Calculated properties

TaNiAl2 in I4/mmm
functional: PET-OMat-S (machine-learned potential)
bulk modulus: 139 GPa

Ge3C5 in P-43m
functional: PBE
bulk modulus: 207 GPa

Fe2CoPd in P4/mmm
functional: EAM (force field)
bulk modulus: 158 GPa

Hf3TiSe8 in Pmm2
functional: PBE
bulk modulus: 13 GPa

SnSi3CGe3 in R3m
functional: GFN1-xTB (tight binding)
bulk modulus: 91 GPa

ZnSnAl4O8 in C2/m
functional: SevenNet-l3i5 (machine-learned potential)
bulk modulus: 168 GPa

SiGe in Pmm2
functional: optB88-vdW
bulk modulus: 72 GPa

In2SbAs in P-4m2
functional: r²SCAN
bulk modulus: 49 GPa

Sr2SiCO6 in R32
functional: SevenNet-l3i5+D3(BJ) (machine-learned potential)
bulk modulus: 59 GPa

Ga3As2Bi in I-4m2
functional: PBE
bulk modulus: 49 GPa

CdInGaTe4 in P222
functional: PBEsol
bulk modulus: 31 GPa

NbC in P63/mmc, at the lattice parameters of NbN
functional: PET-OMAD-S (machine-learned potential)
bulk modulus: 351 GPa
expt.: unstrained NbC (Fm-3m): bulk modulus = 320 GPa (298 K, isothermal)

HfPtSe4 in P2/m
functional: MACE-MPA-0+D3(BJ) (machine-learned potential)
bulk modulus: 42 GPa

Hf2Ti2TaN5 in Imm2
functional: MACE-MPA-0 (machine-learned potential)
bulk modulus: 267 GPa

CdIn2S4 in I-4
functional: PBEsol
bulk modulus: 30 GPa
expt.: CdIn2S4 (Fd-3m): bulk modulus = 78 GPa (powder, high-pressure X-ray diffraction)

In2AlPAs2 in I-4m2, at the lattice parameters of In2GaPAs2
functional: PBE
bulk modulus: 56 GPa

ZrWN2 in P-3m1
functional: MACE-MPA-0 (machine-learned potential)
bulk modulus: 287 GPa

L12 ThRh3
functional: LDA
bulk modulus: 209 GPa

SrCdSnH2 in P3m1
functional: r²SCAN
bulk modulus: 39 GPa

InAl2As3 in P3m1, at the lattice parameters of InAl2Sb3
functional: PBE
bulk modulus: 16 GPa

Ag2Se in Pn-3m
functional: PBE
bulk modulus: 35 GPa

GaAlP2 in R3m
functional: GFN1-xTB (tight binding)
bulk modulus: 69 GPa

Mo in Im-3m
functional: EAM (force field)
bulk modulus: 261 GPa
expt.: bulk modulus = 261 GPa (fiber)

Li2CaSrH6 in P4/mmm
functional: PET-OMat-S (machine-learned potential)
bulk modulus: 44 GPa